First-principles data

When AgF6Ru (space group F-43m) is calculated with HSE06 hybrid DFT, the calculated minimum vertical gap between the valence and conduction bands is 3.13 eV.
We ran HSE06 hybrid DFT on C10H24N2NiO6 (space group C2) and found that its calculated minimum vertical gap between the valence and conduction bands is 5.75 eV.
When CeMn3O12Ra4 (space group R-3m) is calculated with HSE06 hybrid DFT, the calculated minimum vertical gap between the valence and conduction bands is 3.70 eV and the calculated band gap with SOC is 3.62 eV.
We ran HSE06 hybrid DFT on HPRb2Zn (space group P2_1/m) and found that its calculated minimum vertical gap between the valence and conduction bands is 2.69 eV and its calculated band gap with SOC is 2.54 eV.
We ran GW (G0W0@r2SCAN) on Mg2NiO3 (space group C2/m) and found that its calculated minimum vertical gap between the valence and conduction bands is 5.51 eV, its calculated band gap with SOC is 5.45 eV, its Z_VBM is 0.71 and its QP weight at the CBM is 0.69.
We ran HSE06 hybrid DFT on AmFrSe3Zn (space group Cmcm) and found that its calculated minimum vertical gap between the valence and conduction bands is 1.54 eV.
We ran HSE06 hybrid DFT on B4H16Zr (space group P-43m) and found that its calculated minimum vertical gap between the valence and conduction bands is 6.29 eV and its calculated band gap with SOC is 6.25 eV.
When GeKS4Sc (space group P2_1/m) is calculated with HSE06 hybrid DFT, the calculated minimum vertical gap between the valence and conduction bands is 2.71 eV and the calculated band gap with SOC is 2.68 eV.
We ran r2SCAN+rVV10 on BiKLiTl (space group R3m) and found that its calculated minimum vertical gap between the valence and conduction bands is 1.11 eV and its calculated band gap with SOC is 0.00 eV.
We ran HSE06 hybrid DFT on C5H8N4O6 (space group P-1) and found that its calculated minimum vertical gap between the valence and conduction bands is 3.19 eV and its calculated band gap with SOC is 3.17 eV.
We ran r2SCAN meta-GGA on SrPdCr2O8 (space group P-3) and found that its calculated minimum vertical gap between the valence and conduction bands is 1.78 eV.
When NaCuCoF5 (space group P-1) is calculated with HSE06 hybrid DFT, the calculated minimum vertical gap between the valence and conduction bands is 3.92 eV.
We ran r2SCAN+rVV10 on Cs4Sb2Zn (space group R-3m) and found that its calculated minimum vertical gap between the valence and conduction bands is 1.43 eV and its calculated band gap with SOC is 1.19 eV.
When BiCoO3 (space group Pnma) is calculated with HSE06 hybrid DFT, the calculated minimum vertical gap between the valence and conduction bands is 2.04 eV and the calculated band gap with SOC is 1.95 eV. Experimentally, BiCoO3 (tetragonal perovskite, P4mm) has a band gap of 1.7 eV (powder, soft X-ray emission and absorption).
When Br8H2KNp (space group P-1) is calculated with HSE06 hybrid DFT, the calculated minimum vertical gap between the valence and conduction bands is 1.94 eV.
We ran HSE06 hybrid DFT on Rb3Sr2PaSe6 (space group C2/m) and found that its calculated minimum vertical gap between the valence and conduction bands is 2.99 eV, its calculated band gap with SOC is 2.83 eV and its calculated direct band gap with SOC is 2.85 eV.
We ran HSE06 hybrid DFT on AgAlP2Se6 (space group C2) and found that its calculated minimum vertical gap between the valence and conduction bands is 2.28 eV and its calculated band gap with SOC is 1.98 eV. As measured, AgAlP2Se6 (monoclinic) has a band gap of 2.42 eV.
When C13H15ClO (space group P-1) is calculated with HSE06 hybrid DFT, the calculated minimum vertical gap between the valence and conduction bands is 3.52 eV and the calculated band gap with SOC is 3.51 eV.
We ran HSE06 hybrid DFT on C2O6PdYb (space group P-1) and found that its calculated minimum vertical gap between the valence and conduction bands is 0.96 eV.
We ran HSE06 hybrid DFT on SrLaScO4 (space group I4mm) and found that its calculated minimum vertical gap between the valence and conduction bands is 4.87 eV and its calculated band gap with SOC is 4.83 eV.
We ran HSE06 hybrid DFT on As2InKO7 (space group P-1) and found that its calculated minimum vertical gap between the valence and conduction bands is 4.82 eV and its calculated band gap with SOC is 4.79 eV.
We ran r2SCAN+rVV10 on Br8PbPuRb2 (space group P2/m) and found that its calculated minimum vertical gap between the valence and conduction bands is 0.46 eV and its calculated band gap with SOC is 0.55 eV.
We ran HSE06 hybrid DFT on C6Br2F4 (space group P21/c) and found that its calculated minimum vertical gap between the valence and conduction bands is 4.32 eV and its calculated band gap with SOC is 4.32 eV.
We ran HSE06 hybrid DFT on B2Cs2O6Zr (space group R-3m) and found that its calculated minimum vertical gap between the valence and conduction bands is 5.19 eV and its calculated band gap with SOC is 5.19 eV.
When LiO8PrW2 (space group P-1) is calculated with HSE06 hybrid DFT (remark: 4f levels left out), the calculated minimum vertical gap between the valence and conduction bands is 5.14 eV, the calculated band gap with SOC is 4.96 eV and the calculated direct band gap with SOC is 5.08 eV.
When K2Cr2VS6 (space group C2/m) is calculated with HSE06 hybrid DFT, the calculated minimum vertical gap between the valence and conduction bands is 0.96 eV.
We ran HSE06 hybrid DFT on Cs4OI2 (space group I4/mmm) and found that its calculated minimum vertical gap between the valence and conduction bands is 2.03 eV, its calculated band gap with SOC is 2.02 eV and its calculated direct band gap with SOC is 2.02 eV.
We ran HSE06 hybrid DFT on B6CrInO18Sr6 (space group R-3) and found that its calculated minimum vertical gap between the valence and conduction bands is 5.46 eV.
We ran HSE06 hybrid DFT on Cl6HgNpPb (space group P-31c) and found that its calculated minimum vertical gap between the valence and conduction bands is 1.44 eV.
We ran HSE06 hybrid DFT on P2PrSe6Tl (space group P2_1/c) (remark: 4f levels left out) and found that its calculated minimum vertical gap between the valence and conduction bands is 2.64 eV, its calculated band gap with SOC is 2.51 eV and its calculated direct band gap with SOC is 2.62 eV.
When BaCu4O17P4Ti (space group P42_12) is calculated with r2SCAN+U, the calculated minimum vertical gap between the valence and conduction bands is 2.56 eV.
We ran HSE06 hybrid DFT on HLuS2 (space group Cmc2_1) and found that its calculated minimum vertical gap between the valence and conduction bands is 3.57 eV and its calculated band gap with SOC is 3.01 eV.